Compound, Space group, Case, measured, Functional, Remark, Result
In3GaN4, Pm, +0.8% uniaxial strain along [010], -, PET-OMat-S (machine-learned potential), -, "energy relative to the unstrained cell 0.522 meV/atom; uniaxial stress, positive in tension 1.359 GPa"
CuGaSSe, -, 2D slab, -, PBE, without LO-TO splitting, top optical phonon 297 cm-1
Ca4ZrMn3O12, Amm2, -, -, PBE+U, -, energy of formation -2.72 eV/atom
Ti3AlGe, Pm-3m, -, -, PET-MAD-S 1.6 (machine-learned potential), -, bulk modulus 93 GPa
W3MoO12, Pmm2, under biaxial strain of +0.75% in the (100) plane, -, PBEsol, doubtful, hole mass (harmonic mean over directions) 1.651 m_e
Ba2TiSnO6, Fm-3m, 2 GPa, -, rigid-ion Morse (force field), -, volume 13.2 Å³/atom
antifluorite lithium sulfide, Fm-3m, under biaxial strain of +1.2% in the (110) plane, -, r2SCAN, -, "energy relative to the unstrained cell 1.155 meV/atom; mean in-plane stress, positive in tension 1.134 GPa"
face-centered cubic cobalt, -, -, "saturation moment per atom = 1.7 μB (fcc, approximate value)", r2SCAN, -, net moment 1.86 μB/atom
Ti3CuAl2, P2/m, -1% biaxial strain in the (001) plane, -, EAM (force field), -, "energy relative to the unstrained cell 1.970 meV/atom; mean in-plane stress, positive in tension -1.966 GPa"
LiGaS2, Pmmm, -, -, PBEsol, -, lowest optical phonon at the zone centre (negative if imaginary) -159.6 cm⁻¹
MnFeNi6, P4/mmm, +1.5% biaxial strain in the (100) plane, -, LDA, -, net moment 1.18 μB/atom
RhCo, R-3m, under uniaxial strain of +2% in the [11-20] direction, -, PBE, -, "density of states within about 0.2 eV of the Fermi level 1.485 states/eV per atom; mean Fermi velocity 3.431 10⁵ m/s; spin polarisation near the Fermi level -32.49 %; largest spin moment on one atom 1.920 μB; energy relative to the unstrained cell 4.373 meV/atom; uniaxial stress, positive in tension 5.440 GPa"
InGaAlN3, Cc, -, -, MACE-MPA-0 (machine-learned potential), -, volume 12.5 Å³/atom
K4ZnAsP, R3m, under uniaxial strain of +1.5% in the [11-20] direction, -, r2SCAN, -, calculated smallest direct gap 1.251 eV
Pt12ZnAl3, P4/mmm, -, -, PBE, -, density of states within about 0.4 eV of the Fermi level 0.667 states/eV per atom
Ge7Sn, P3m1, -, -, GFN1-xTB (tight binding), -, volume 25.2 Å³/atom
Fe5NiO8, R-3m, under biaxial strain of +1% in the (0001) plane, -, PET-OMat-S (machine-learned potential), not the ground state, volume 11.2 Å³/atom
KCuZrS3, Cmcm, under biaxial strain of +1% in the (100) plane, "KCuZrS3 (Cmcm): optical gap = 1.4 eV (at an unstated temperature, by diffuse reflectance, on a powder)", LDA, -, calculated band gap 0.45 eV
t-zirconium dioxide, -, under biaxial strain of -2.4% in the (001) plane, "unstrained ZrO2 (tetragonal, P42/nmc): band gap = 5.8 eV", GW (G₀W₀@PBE), -, calculated band gap 5.73 eV
Zn2ZrTiO6, R3, -, -, PBE, -, volume 11.4 Å³/atom
ScGaN2, P3m1, under biaxial strain of +2% in the (11-20) plane, -, PBE, -, static permittivity 13.7
CoNiF4, I4/mcm, -, -, PBE+U, -, energy of formation -2.22 eV/atom
ThC12, Fm-3m, -, -, PBEsol, -, lowest optical phonon at the zone centre (negative if imaginary) -679.4 cm⁻¹
Co3PdSi4, R3, -, -, PBE, -, volume 11.7 Å³/atom